According to r2SCAN, gupeiite (triiron silicide) ([111] axis strained uniaxially by -3%) has a density of states N(E) averaged over approximately E_F ± 0.2 eV of 0.703 states/eV per atom, a mean Fermi speed of 4.035 10⁵ m/s, a spin polarisation of the electronic states near the Fermi level of -38.37 % and a largest on-site spin moment of 2.646 μ_B. When unstrained Fe3Si (Fm-3m) is measured, the ordered moment is 2.2 μB (for Fe).
According to HSE06, LaCo2B2 (space group I4/mmm, No. 139) (at the lattice parameters of LaTi2B2) has a density of states N(E) averaged over approximately E_F ± 0.2 eV of 0.366 states/eV per atom.
At the HSE12s level, TiZnSn (space group P63/mmc) (on the lattice of TiZnAl) shows a density of states N(E) averaged over approximately E_F ± 0.2 eV of 0.770 states/eV per atom, an elastic stiffness c11 of 70.43 GPa, an elastic stiffness c12 of 393.9 GPa, an elastic stiffness c13 of 141.1 GPa, an elastic stiffness c33 of 238.9 GPa and an elastic stiffness c44 of 76.97 GPa.
At the AM05 level, Zr2V2B3 (space group C2/m) (-1% biaxial strain in the (010) plane) shows a density of states N(E) averaged over approximately E_F ± 0.2 eV of 0.649 states/eV per atom.
At the vdW-DF-cx level, AuAgBr5 (space group C2/m, No. 12) shows a density of states N(E) averaged over approximately E_F ± 0.2 eV of 0.470 states/eV per atom.
According to PBEsol+D3(BJ), Cu3BiTe4 (space group P-43m, No. 215) has a density of states N(E) averaged over approximately E_F ± 0.2 eV of 0.692 states/eV per atom.
According to WC, CuAu5In2 (space group Pmm2, No. 25) ((010) in-plane biaxial strain of -2%) (remark: doubtful: the k-mesh, or the interpolation on it, may be too coarse) has a density of states N(E) averaged over approximately E_F ± 0.2 eV of 0.323 states/eV per atom.
According to r2SCAN+D4, ordered Zn4Al0.5Ga0.5 (space group C2/m, No. 12) has a density of states N(E) averaged over approximately E_F ± 0.2 eV of 0.273 states/eV per atom.
According to PBEsol, TiW2NiSi4 (space group Pm, No. 6) (under uniaxial strain of +2.4% in the [010] direction, other dimensions fixed) has a density of states N(E) averaged over approximately E_F ± 0.2 eV of 0.704 states/eV per atom, an E(ε) − E(0) of 6.316 meV per atom and a uniaxial stress σ (positive in tension) of 6.000 GPa.
At the r2SCAN+D3(BJ) level, HfTaSnTe6 (space group P3m1, No. 156) ([1-100] axis strained uniaxially by +3%) shows a density of states N(E) averaged over approximately E_F ± 0.2 eV of 0.419 states/eV per atom, an E(ε) − E(0) of 5.477 meV per atom and a uniaxial stress σ (positive in tension) of 1.968 GPa.
According to LDA, CrMnAs2 (space group Pmn21, No. 31) has a density of states N(E) averaged over approximately E_F ± 0.2 eV of 0.691 states/eV per atom, a spin polarisation of the electronic states near the Fermi level of 4.47 % and a largest on-site spin moment of 1.899 μ_B.
At the r2SCAN level, TaRu7 (space group Fm-3m, No. 225) shows a density of states N(E) averaged over approximately E_F ± 0.2 eV of 0.940 states/eV per atom.
At the MS-PBEl level, MgHg2SSe2 (space group P3m1, No. 156) shows a density of states N(E) averaged over approximately E_F ± 0.2 eV of 0.384 states/eV per atom.
At the r2SCAN level, OsAg2CuO4 (space group P2/m) (remark: doubtful) shows a density of states N(E) averaged over approximately E_F ± 0.2 eV of 0.475 states/eV per atom.
According to PBEsol, Co2Pt2PdNi (space group P4mm, No. 99) ((001) in-plane biaxial strain of +0.75%) has a density of states N(E) averaged over approximately E_F ± 0.2 eV of 1.132 states/eV per atom, a spin polarisation of the electronic states near the Fermi level of -61.38 %, a largest on-site spin moment of 1.901 μ_B, an E(ε) − E(0) of 1.521 meV per atom and an average in-plane stress (tensile positive) of 2.422 GPa.
According to r2SCAN, Pt5Ni4 (space group C2/m, No. 12) has a density of states N(E) averaged over approximately E_F ± 0.2 eV of 1.085 states/eV per atom, a spin polarisation of the electronic states near the Fermi level of -65.30 % and a largest on-site spin moment of 0.942 μ_B.
At the AM05 level, Hf3B2 (space group P4/mbm) shows a density of states N(E) averaged over approximately E_F ± 0.2 eV of 0.949 states/eV per atom.
At the HSE06 level, VW7 (space group P4/mmm, No. 123) shows a density of states N(E) averaged over approximately E_F ± 0.2 eV of 0.301 states/eV per atom, a Hill-averaged shear modulus G_H of 151.9 GPa, a Hill-averaged Young's modulus of 392.7 GPa, an elastic stiffness c11 of 517.5 GPa, an elastic stiffness c12 of 239.2 GPa and an elastic stiffness c13 of 189.9 GPa.
According to LDA (VWN), inverse Heusler Ti2FeGa ([111] axis strained uniaxially by +1.2%) has a density of states N(E) averaged over approximately E_F ± 0.2 eV of 1.665 states/eV per atom and a mean Fermi speed of 1.490 10⁵ m/s.
According to LDA, Mg2InN (space group R-3m, No. 166) has a density of states N(E) averaged over approximately E_F ± 0.2 eV of 0.237 states/eV per atom, a mean Fermi speed of 6.680 10⁵ m/s, a Hill-averaged shear modulus G_H of 37.40 GPa, a Hill-averaged Young's modulus of 95.34 GPa, an elastic stiffness c11 of 186.0 GPa and an elastic stiffness c12 of 50.07 GPa.
According to HISS, VPd3 (space group P63/mmc, No. 194) has a density of states N(E) averaged over approximately E_F ± 0.2 eV of 0.209 states/eV per atom and a largest on-site spin moment of 2.505 μ_B.
At the PBEsol level, Sc3Mn2IrSnGe2 (space group Amm2, No. 38) ([010] axis strained uniaxially by +3%) shows a density of states N(E) averaged over approximately E_F ± 0.2 eV of 0.722 states/eV per atom, a spin polarisation of the electronic states near the Fermi level of -26.83 %, a largest on-site spin moment of 2.760 μ_B, an E(ε) − E(0) of 4.992 meV per atom and a uniaxial stress σ (positive in tension) of 3.090 GPa.
At the HISS level, VCoGe2 (space group P4/nmm, No. 129) shows a density of states N(E) averaged over approximately E_F ± 0.2 eV of 0.249 states/eV per atom.
At the r2SCAN level, NbHf2Te3SSe2 (space group Cm, No. 8) shows a density of states N(E) averaged over approximately E_F ± 0.2 eV of 0.416 states/eV per atom.